First-principles data

Pb7SnTe8 (Fm-3m) by r²SCAN → Poisson's ratio (Voigt–Reuss–Hill average) 0.239, isotropic aggregate V_P 3.170 km/s, v_t (polycrystal) 1.855 km/s, θ_D from the mean sound velocity 188.0 K
magnesium oxide (MgO) by r²SCAN → Poisson's ratio (Voigt–Reuss–Hill average) 0.186, isotropic aggregate V_P 9.851 km/s, v_t (polycrystal) 6.116 km/s, θ_D from the mean sound velocity 957.0 K; vs observed: Poisson's ratio = 0.175, longitudinal speed of sound = 9.68 km/s (periclase), transverse speed of sound = 6.039 km/s (rock salt, 293 K, Hill average of single-crystal constants, resonance), Debye temperature = 946 K (periclase, single crystal)
sodium uranate(V) (NaUO3) (Pm-3m) by LDA+U → Poisson's ratio (Voigt–Reuss–Hill average) 0.322, isotropic aggregate V_P 5.917 km/s, v_t (polycrystal) 3.033 km/s, θ_D from the mean sound velocity 404.0 K
KCaTa2O6 (Fm-3m), on the lattice of KBaTa2O6 by r²SCAN → Poisson's ratio (Voigt–Reuss–Hill average) 0.262, isotropic aggregate V_P 6.774 km/s, v_t (polycrystal) 3.850 km/s, θ_D from the mean sound velocity 538.4 K
cubic germanium telluride (Fm-3m), at 2 GPa by r2SCAN+rVV10 → Poisson's ratio (Voigt–Reuss–Hill average) 0.188; vs observed: GeTe (R3m) at ambient pressure: Poisson's ratio = 0.27 (resonant ultrasound spectroscopy at room temperature)
TbNiBi (F-43m) by GGA-PBEsol → Poisson's ratio (Voigt–Reuss–Hill average) 0.254, isotropic aggregate V_P 3.780 km/s, v_t (polycrystal) 2.170 km/s, θ_D from the mean sound velocity 256.9 K, density of states within about 0.2 eV of the Fermi energy 2.772 states/eV per atom, average Fermi velocity 0.301 10⁵ m/s
BaFeMnP2 (I-4m2) by GGA-PBEsol → Poisson's ratio (Voigt–Reuss–Hill average) 0.282, isotropic aggregate V_P 5.128 km/s, v_t (polycrystal) 2.824 km/s, θ_D from the mean sound velocity 361.3 K
barium titanate (BaTiO3) (Pm-3m), at 12 GPa by GGA-PBEsol → Poisson's ratio (Voigt–Reuss–Hill average) 0.252, isotropic aggregate V_P 7.965 km/s, v_t (polycrystal) 4.589 km/s, θ_D from the mean sound velocity 666.0 K; vs observed: BaTiO3 (P4mm) at ambient pressure: Poisson's ratio = 0.325 (298 K), longitudinal speed of sound = 5.3 km/s (piezoelectric transducer material), transverse speed of sound = 2.9 km/s